DFT results

formula, space group, case, method, remark, result, experiment
cubic Ag2HfSO6, "Fm-3m, cubic", -, LAK, doubtful, directionally averaged hole effective mass (harmonic mean) 3.223 m0, -
triclinic C14H14Cl2N2OZn, "P-1, triclinic", at 3 GPa, r2SCAN+D3(BJ), doubtful, CBM effective mass 5.77 m0, -
SrCoSn2Ge, I4mm, -, PBEsol, -, enthalpy of formation -0.4 eV per atom, -
rhombohedral PdNiF6, "R-3, rhombohedral", spins parallel, PBEsol, -, net magnetization 0.2 μ_B/atom, "PdNiF6 (LiSbF6 type, R-3): saturation moment per atom 0.177 μB (4.2 K, magnetization vs 1/H)"
CrRu2, C2/m, -2.4% biaxial strain in the (001) plane, PET-OMat-S (machine-learned potential), -, mean atomic volume 13 Å^3/atom, -
monoclinic C6H8N2O2, "P21/c, monoclinic", +1.2% biaxial strain in the (001) plane, RS-DDH, -, theoretical band gap 4.5 eV, -
orthorhombic AsNO, "I212121, orthorhombic", -, HSE06+BSE, -, E_b^exc of the direct-exciton ground state 0.922 eV; energy of the lowest optically active exciton 3.744 eV; 589 nm refractive index with excitonic contributions included 2.029, -
monoclinic Mo2WVSe5Te3, "Pm, monoclinic", -, r2SCAN+D3(BJ), -, theoretical band gap 0.0 eV, -
rhombohedral Y3Se4, "R-3m, rhombohedral", -, rVV10, without LO-TO splitting, ω_max(Γ) 218 1/cm, -
rhombohedral CoRhCl6, "R-3, rhombohedral", at 12 GPa, MN12-SX, -, theoretical lowest direct bandgap 2.193 eV; maximum local spin moment 0.000 μB, -
rhombohedral Ti4C3, "R-3m, rhombohedral", -, r2SCAN+rVV10, -, theoretical band gap 0.0 eV, -
tetragonal Ga4AlAs5, "I-4, tetragonal", +1.5% biaxial strain in the (001) plane, SCAN, -, directionally averaged hole effective mass (harmonic mean) 0.124 m0; E_strained − E_unstrained 3.623 meV atom⁻¹; average in-plane stress (σ_xx + σ_yy)/2 (tensile > 0) 1.760 GPa, -
tetragonal MnPtCu2, "P4/mmm, tetragonal", at 7.5 GPa, HSE06, -, density of electronic states g(E) within roughly 0.2 eV on either side of the Fermi level 0.154 states/eV per atom; DOS spin polarization near E_F -7.35 %; maximum local spin moment 4.298 μB, -
orthorhombic Ta2Nb3Ag, "Cmmm, orthorhombic", -, PBEsol, -, theoretical band gap 0.0 eV, -
Ba3Ta2CrO9, C2/m, -, PBE+U, -, net magnetization 0.3 μ_B/atom, -
trigonal AgGaP2Se6, "P-31c, trigonal", +0.5% biaxial strain in the (0001) plane, CHGNet 0.3.0+D3(BJ) (machine-learned potential), -, mean atomic volume 22 Å^3/atom, unstrained AgGaP2Se6 (P-31c): volume 23.44 Å³/atom (diffraction)
monoclinic RhSnTe, "P21/c, monoclinic", -3% biaxial strain in the (010) plane, HSE06, -, length of lattice vector a 6.476 Å; unit-cell edge length b 6.723 Å; c lattice constant 6.563 Å; volumetric mass density 9.135 g/cm3; mean nearest-neighbour distance 2.587 Å; shortest Te–neighbor distance in the first coordination shell 2.617 Å, -
hexagonal Y2HfCu6, "P6/mmm, hexagonal", -, LDA, -, density of electronic states g(E) within roughly 0.2 eV on either side of the Fermi level 0.693 states/eV per atom, -
tetragonal Ti3Pd5, "P4/mmm, tetragonal", +1.2% uniaxial strain along [100], HSE06, -, theoretical band gap 0.0 eV, -
tetragonal V4CrMn, "P4/mmm, tetragonal", -, PBEsol+DMFT, -, largest local d moment surviving at long times in the paramagnet 0.197 μB; max. instantaneous d moment 1.931 μB; mass enhancement m*/m 1.256, -
AuNi2InSn4, P-3m1, +1% biaxial strain in the (11-20) plane, r2SCAN, -, length of lattice vector a 4.261 Å; c lattice constant 10.74 Å; volumetric mass density 8.977 g/cm3; mean nearest-neighbour distance 2.648 Å; shortest In–neighbor distance in the first coordination shell 2.695 Å; largest In–ligand distance in the first coordination shell 2.695 Å, -
Y3PtCd2, P-3m1, -, rev-vdW-DF2, -, theoretical band gap 0.0 eV, -
triclinic C18H14O2Se2, "P-1, triclinic", -, r2SCAN+D3(BJ), -, mean atomic volume 11 Å^3/atom, -
trigonal Ti3Pt2NiSi3, "P3m1, trigonal", "+2% uniaxial strain along [11-20], other dimensions held", HSE06, -, theoretical band gap 1.3 eV, -
Mg3Zn3SeTe5, P3m1, -, PBEsol, -, CBM effective mass 0.19 m0, -
monoclinic NbSn3S5Se3, "Cm, monoclinic", at 0.5 GPa, MS1, -, density of electronic states g(E) within roughly 0.4 eV on either side of the Fermi level 0.303 states/eV per atom, -
rhombohedral InSbS2, "R3m, rhombohedral", -, rVV10, doubtful, CBM effective mass 0.35 m0, -
Hf4C3O, R-3m, -, r2SCAN, doubtful, enthalpy of formation -1.5 eV per atom, -
tetragonal Rh3IrAl4, "P4/mmm, tetragonal", +1% biaxial strain in the (110) plane, CHGNet 0.3.0 (machine-learned potential), -, E_strained − E_unstrained 1.691 meV atom⁻¹; average in-plane stress (σ_xx + σ_yy)/2 (tensile > 0) 1.911 GPa, -
Ti2NbCo4Ge4, Immm, -0.75% biaxial strain in the (010) plane, PBEsol, -, theoretical band gap 0.0 eV, -
pyrite-type manganese ditelluride, "Pa-3, cubic", -, r2SCAN, doubtful: it includes the strain energy of another functional's geometry, energy difference ΔE with respect to the R-3m phase 20.11 meV atom⁻¹, -
NaCl-type strontium monoxide, -, -, r2SCAN, -, enthalpy of formation -3.0 eV per atom, "formation enthalpy -592 kJ/mol, or -3.068 eV/atom (298 K, Kubaschewski thermochemical tables)"